We ran PET-OMat-S (machine-learned potential) on Ga3AlBSb5 (R3m, no. 160) (+3% isotropic strain within the (0001) plane) and found that its strain energy per atom is 15.74 meV/atom and its half-trace of the in-plane stress tensor (compression negative) is 2.929 GPa. When GeSi5 (P-3m1, no. 164) (ε_[0001] = -2%, uniaxial) is calculated with GFN1-xTB (tight binding) (remark: doubtful: the gap is so narrow that the bands may be inverted), the effective mass of electrons is 0.34 mₑ. When TaMoSi2C4 (P3m1, no. 156) is calculated with HISS, the N(E) within ~0.2 eV of E_F is 0.281 states/eV per atom. When Ir2Cu (P2/m, no. 10) is calculated with PBEsol, the volume per atom is 13.4 A^3/atom. When Al (Pm-3n) is calculated with HSE06 (remark: doubtful: the k-mesh, or the interpolation on it, may be too coarse), the N(E) within ~0.2 eV of E_F is 0.414 states/eV per atom. When Sc3Au2In (P4/mmm, no. 123) is calculated with PET-OMat-S (machine-learned potential), the heat of formation is -0.70 eV per atom. We ran HSE06+D3 on C2Cl4N3P (Cmcm) (-1% uniaxial strain along [001]) and found that its longest Cl bond length in the first coordination shell is 1.962 angstrom and its average lateral strain is 0.088 %. When CrRh2Ni9 (P4/mmm, no. 123) is calculated with LDA (remark: doubtful; without LO-TO splitting), the highest phonon wavenumber at q = 0 (without LO–TO splitting) is 296 cm-1. We ran HSE12 on Cr3NiN (P-4m2, no. 115) and found that its calculated bandgap is 0.00 eV. We ran PET-OMat-S (machine-learned potential) on CdGaAsSe (R3m) and found that its volume per atom is 26.6 A^3/atom. When LaBi2O4Cl (P4/mmm) is calculated with vdW-DF-C09, the calculated minimum direct band gap is 1.447 eV. As measured, LaBi2O4Cl (P21/c) has a band gap of 2.79 eV (powder, optical absorption edge). When Zr2IrNi3 (R-3m, no. 166) is calculated with PBEsol, the volume per atom is 14.2 A^3/atom. When IrAg7 (Fm-3m, no. 225) (at 6 gigapascals) is calculated with LDA, the N(E) within ~0.2 eV of E_F is 0.404 states/eV per atom. We ran PBEsol+DMFT on WMoTe4 (Cmm2) and found that its largest lasting magnetic moment of any d shell in the paramagnetic regime is 0.045 μ_B and its largest equal-time local magnetic moment of any d shell is 1.783 μ_B. We ran PBE0 on MgPb3Sn2S6 (P3m1, no. 156) (-1.5% isotropic strain within the (0001) plane) (remark: doubtful: the step to a band edge, which was taken from another method's bands, may not hold here) and found that its calculated minimum direct band gap is 1.031 eV. We ran PBEsol+DMFT on InCuTiCl6 (P312, no. 149) and found that its largest lasting magnetic moment of any d shell in the paramagnetic regime is 0.076 μ_B and its largest equal-time local magnetic moment of any d shell is 1.264 μ_B. When Pd4InSn2Sb (Pmm2, no. 25) is calculated with r2SCAN, the θ_D from elastic constants is 209.1 K. We ran PBEsol on Rb2TeCl4I2 (I4/m, no. 87) and found that its effective mass of electrons is 0.55 mₑ. When NiCo3 (P4/nmm) is calculated with MS2, the total magnetic moment per atom is 1.46 μB/atom. When NbNi2Si (Fm-3m, no. 225) is calculated with r2SCAN, the calculated bandgap is 0.00 eV. When Sr2ZrTaO6 (Fm-3m, no. 225) is calculated with SevenNet-l3i5 (machine-learned potential), the volume per atom is 14.1 A^3/atom. We ran PBEsol+DMFT on Ca2Fe2N3 (C2/m, no. 12) and found that its largest lasting magnetic moment of any d shell in the paramagnetic regime is 1.100 μ_B, its largest equal-time local magnetic moment of any d shell is 2.197 μ_B and its mass enhancement m*/m is 2.219. When Co3Pt7 (C2/m, no. 12) is calculated with AM05, the total magnetic moment per atom is 0.77 μB/atom. When SnCu2SeS2 (C2/m, no. 12) is calculated with PBEsol (remark: without LO-TO splitting), the highest phonon wavenumber at q = 0 (without LO–TO splitting) is 323 cm-1.